DFT results

GGA-PBEsol gives GeO2 (space group Pnma) (remark: doubtful) a hole mass (harmonic mean over directions) of 3.506 m_e.
Stillinger-Weber (force field) gives Cd5S2Se2Te (space group I-4m2) (+1.5% biaxial strain in the (100) plane) an energy relative to the unstrained cell of 4.014 meV/atom and a mean in-plane stress, positive in tension of 1.529 GPa.
r2SCAN meta-GGA gives rutile O2Ti (biaxial ε∥ = +2.25%, (001) plane) an energy relative to the unstrained cell of 11.34 meV/atom and a mean in-plane stress, positive in tension of 7.849 GPa.
GGA-PBE predicts that KLiTa2O6 (space group R3) (+2.4% biaxial strain in the (0001) plane) has a hole mass (harmonic mean over directions) of 1.649 m_e and a mean in-plane stress, positive in tension of 6.984 GPa.
Experimentally, BiFeO3 (R3c) has a density of 8.39 g/cm³ (polycrystal, X-ray). GGA-PBEsol gives BiFeO3 (space group Pm-3m) (remark: doubtful) a density of 9.379 g/cm³.
SevenNet-0 (machine-learned potential) predicts that GeO8SiTaY (space group I-4m2) has a shear modulus (Hill average) of 68.12 GPa, a Young's modulus (Hill average) of 181.7 GPa, an elastic constant C11 of 320.3 GPa, an elastic constant C12 of 63.96 GPa, an elastic constant C13 of 120.2 GPa and an elastic constant C33 of 420.1 GPa.
Measurements on GeTe (Fm-3m) find a volume of 27.27 Å³/atom (diffraction). DFT-LDA gives α-GeTe (space group R3m) a volume of 26.0 Å³ per atom.
RPBE gives a sheet of MnHfPTe2 (remark: doubtful) a spin polarisation near the Fermi level of 4.42 %.
GGA-PBE predicts that a sheet of Sn2SSe2Te has a mean distance to the nearest neighbour of 2.711 Å, a height between the outermost atoms of 3.456 Å, a lattice constant a of 3.888 Å, a lattice constant b of 6.719 Å and a mean distance from the Sn site to its 6 nearest neighbours of 2.764 Å.
HSE06@PBE predicts that ordered In0.625Ga0.375Te (space group C2) (biaxial ε∥ = +1.6%, (100) plane) has a calculated band gap of 0.51 eV.
PET-OMAD-S (machine-learned potential) gives ordered Ga0.125Al0.875As (space group C2/m) (uniaxial strain ∥ [100]: -1.5%) an energy relative to the unstrained cell of 1.548 meV/atom and a uniaxial stress, positive in tension of -1.881 GPa.
PET-OMAD-S (machine-learned potential) gives MoO6Te (space group P4/mmm) (at 4.5 gigapascals) a volume of 13.8 Å³ per atom.
PET-OMat-S (machine-learned potential) gives GeSc2Se2Te2 (space group I-4m2) a formation energy of -0.98 eV per atom.
GGA-PBEsol predicts that HfZr2WC4 (space group Cm) has a shortest distance from C to its first shell of neighbours of 2.208 Å and a longest distance from C to its first shell of neighbours of 2.339 Å.
GGA-PBE gives BIn2NbV3 (space group Fd-3m) a net magnetic moment of 0.00 μB per atom.
DFT-LDA gives Bi6SeTe5 (space group P3m1) (uniaxial strain ∥ [1-100]: -2%) an energy relative to the unstrained cell of 2.248 meV/atom and a uniaxial stress, positive in tension of -1.106 GPa.